{"compound": "tetragonal Ca1 O6 Ru1 Sr2", "space_group": "I4/m", "method": "hybrid DFT (HSE06)", "calculated band gap Eg [eV]": 0.88}
{"compound": "monoclinic F2 Fe1", "space_group": "C2/m", "experimental value": "F2 Fe1 (P42/mnm): bulk modulus 100 GPa", "method": "r2SCAN+U", "bandgap pressure coefficient αP [meV/GPa]": 17.3, "calculated band gap volume deformation potential [eV]": -0.64, "logarithmic volume derivative of the magnetic moment": 0.02, "bulk modulus under hydrostatic loading [GPa]": 37.1}
{"compound": "trigonal Ag1 Mg6 Rh2", "space_group": "P-3m1", "method": "DFT (r2SCAN)", "lightness in the CIE L*a*b* color space": 76, "CIELAB a*": 3, "b*": -2, "CIE 1976 a,b chroma": 3}
{"compound": "SrCu9Al4", "space_group": "I4/mcm", "method": "DFT (r2SCAN)", "number of electrons in occupied 3d states per Cu atom": 9.7, "centre of gravity of the occupied Cu 3d states with respect to the Fermi energy [eV]": -3.29, "number of electrons in occupied 3p states per Al atom": 2.8, "centre of gravity of the occupied Al 3p states with respect to the Fermi energy [eV]": -3.24}
{"compound": "Sr2IrPt3Ga4", "space_group": "P-4m2", "method": "DFT (r2SCAN)", "ε1 at 633 nm": -6.4, "imaginary part of the dielectric constant at a wavelength of 633 nm": 19}
{"compound": "Y2PdCu", "space_group": "P4/mmm", "method": "DFT (r2SCAN)", "N_4d(EF) of Y in states/(eV·Y atom)": 0.83, "N_4d(EF) of Pd in states/(eV·Pd atom)": 0.19, "N_3d(EF) of Cu in states/(eV·Cu atom)": 0.13}
{"compound": "BaAg2AlTe4", "space_group": "I-42m", "method": "r2SCAN+rVV10", "abs. cross section per particle volume (small sphere in water, 400–700 nm) [μm²/μm³]": 6.2, "abs. cross section per particle volume (small sphere in water, 700–1350 nm) [μm²/μm³]": 5.9}
{"compound": "tetragonal Ir3 V2 W1", "space_group": "P4/mmm", "method": "DFT (r2SCAN)", "interband contribution to ε2 at 3 eV": 28, "interband contribution to ε2 at 5 eV": 12}
{"compound": "ZnPd2PtO6", "space_group": "Cmmm", "method": "DFT (r2SCAN)", "compression modulus [GPa]": 203}
{"compound": "TiW(PO4)3", "space_group": "R3c", "method": "r2SCAN+U", "hole effective mass along the c axis [mₑ]": 39}
{"compound": "monoclinic C3H5BrCuN3S", "space_group": "P2_1/c", "method": "r2SCAN+rVV10", "average QTAIM charge of Cu [e]": 0.51, "average QTAIM charge of C [e]": 0.73, "average QTAIM charge of N [e]": -0.98, "average QTAIM charge of H [e]": 0.19, "average QTAIM charge of S [e]": -0.06, "average QTAIM charge of Br [e]": -0.62}
{"compound": "CaScGe", "space_group": "P4/nmm", "method": "DFT (r2SCAN)", "interband contribution to ε2 at 0.5 eV": 8.1, "interband contribution to ε2 at 0.75 eV": 7.3, "interband contribution to ε2 at 1 eV": 9.0, "interband contribution to ε2 at 1.25 eV": 7.1, "interband contribution to ε2 at 1.5 eV": 7.2, "interband contribution to ε2 at 2 eV": 18}
{"compound": "Cs4TlI5", "space_group": "I4", "method": "r2SCAN+rVV10", "⟨V_Bader⟩(Cs) [Å^3]": 41.9, "⟨V_Bader⟩(Tl) [Å^3]": 37.5, "⟨V_Bader⟩(I) [Å^3]": 61.5}
{"compound": "monoclinic In1 Pd4 Sc1", "space_group": "C2/m", "method": "DFT (r2SCAN)", "ε1 at 633 nm": -4.1, "imaginary part of the dielectric constant at a wavelength of 633 nm": 20}
{"compound": "triclinic Ca1 Cl8 Li2 Pu1", "space_group": "P-1", "method": "r2SCAN+U", "magnitude of the Pu spin magnetic moment with spin-orbit coupling [μ_B]": 3.67, "total ms (with SOC) [μB per formula unit]": 3.85}
{"compound": "monoclinic Au8 Cu2 Pd3", "space_group": "P2/m", "method": "DFT (r2SCAN)", "R(450 nm) [%]": 52, "R(550 nm) [%]": 59, "R(633 nm) [%]": 62, "R(650 nm) [%]": 63}
{"compound": "alamosite (PbSiO3)", "method": "hybrid DFT (HSE06)", "calculated direct band gap [eV]": 4.26, "calculated Eg (with SOC) [eV]": 4.03, "calculated smallest direct gap including spin–orbit coupling (SOC) [eV]": 4.06}
{"compound": "hexagonal Fe2 H3 O9 P3", "space_group": "P6_3/m", "method": "r2SCAN+U shifted to the HSE06 gap", "threshold energy for direct absorption of 1 per micrometer [eV]": 4.21, "calculated absorption onset relative to the band gap [eV]": 0.05, "threshold energy for direct absorption of 10 per micrometer [eV]": 4.26, "α_direct at λ = 589 nm [per μm]": 0.00, "ideal solar conversion efficiency of a 0.5 micron thick PV cell without phonon-assisted absorption [%]": 0.0}
{"compound": "orthorhombic Ho2 S4 Zn1", "space_group": "Pnma", "method": "DFT (r2SCAN)", "shear modulus [GPa]": 31.1, "elastic modulus (E) [GPa]": 81.8, "Poisson's ratio ν": 0.31, "crystal density [g/cm³]": 5.26, "bulk modulus under hydrostatic loading [GPa]": 72.8, "elastic anisotropy index Aᵁ": 0.04}
{"compound": "orthorhombic Ba2 Si3 Zn2", "space_group": "Cmcm", "method": "DFT (r2SCAN)", "absorptive part ε2 of the interband dielectric function averaged from 800 to 2500 nm": 15}
{"compound": "Pu2C3-type Yb2C3", "method": "DFT (r2SCAN)", "D(EF) [per eV per atom]": 0.52}
{"compound": "orthorhombic Bi3 Ga1 Se6", "space_group": "Cmc2_1", "method": "hybrid DFT (HSE06)", "calculated direct band gap [eV]": 1.65, "calculated Eg (with SOC) [eV]": 1.09, "calculated smallest direct gap including spin–orbit coupling (SOC) [eV]": 1.18}
{"compound": "Tl2VF5", "space_group": "C2/c", "method": "r2SCAN+U", "magnetic moment [μB/atom]": 0.00}
{"compound": "monoclinic O6 Si2 Ti1", "space_group": "C2/c", "method": "r2SCAN shifted to the HSE06 gap", "threshold energy for direct absorption of 1 per micrometer [eV]": 5.29, "calculated absorption onset relative to the band gap [eV]": 0.08, "threshold energy for direct absorption of 10 per micrometer [eV]": 5.40, "α_direct at λ = 589 nm [per μm]": 0.00, "ideal solar conversion efficiency of a 0.5 micron thick PV cell without phonon-assisted absorption [%]": 0.0}
{"compound": "orthorhombic F1 H1 Mg1", "space_group": "Pmn2_1", "method": "r2SCAN + SOC", "spin-splitting energy ΔE (VB) [meV]": 0.00, "SOC-induced conduction-band spin splitting [meV]": 0.00}
{"compound": "tetragonal Ca1 Ga2 Pt2", "space_group": "P4/nmm", "method": "DFT (r2SCAN)", "⟨V_Bader⟩(Ca) [Å^3]": 13.5, "⟨V_Bader⟩(Pt) [Å^3]": 25.1, "⟨V_Bader⟩(Ga) [Å^3]": 14.5}
{"compound": "monoclinic Rb3 Sm2 Te6 Tm1", "space_group": "C2/m", "method": "r2SCAN+rVV10", "electron effective mass m* [mₑ]": 0.49}
{"compound": "tetragonal Ba2 F2 Fe2 O1 Se2", "space_group": "I4/mmm", "method": "DFT (r2SCAN)", "Néel transition temperature [K]": 93, "mean-field transition temperature TMF [K]": 267, "asymptotic Curie temperature [K]": -130, "magnon energy bandwidth [meV]": 45, "maximum magnon velocity [km s⁻¹]": 15}
{"compound": "BaNb(BO3)2", "space_group": "R-3", "method": "DFT (r2SCAN)", "compression modulus [GPa]": 98}
{"compound": "orthorhombic In1 Mg3 Rh2", "space_group": "Cmmm", "method": "DFT (r2SCAN)", "N_4d(EF) of Rh in states/(eV·Rh atom)": 0.63, "N_5s(EF) of In in states/(eV·In atom)": 0.037, "N_5p(EF) of In in states/(eV·In atom)": 0.48}
{"compound": "orthorhombic Cu1 In5 Rh6", "space_group": "Cmmm", "method": "DFT (r2SCAN)", "Rh–In nearest-neighbor distance [Å]": 2.68, "Rh–Cu nearest-neighbor distance [Å]": 2.71}
{"compound": "monoclinic La2 Se4 Sn1", "space_group": "C2/m", "method": "r2SCAN+rVV10", "shear modulus [GPa]": 17.1, "elastic modulus (E) [GPa]": 44.8, "Poisson's ratio ν": 0.31, "crystal density [g/cm³]": 5.27, "bulk modulus under hydrostatic loading [GPa]": 35.4, "elastic anisotropy index Aᵁ": 0.84}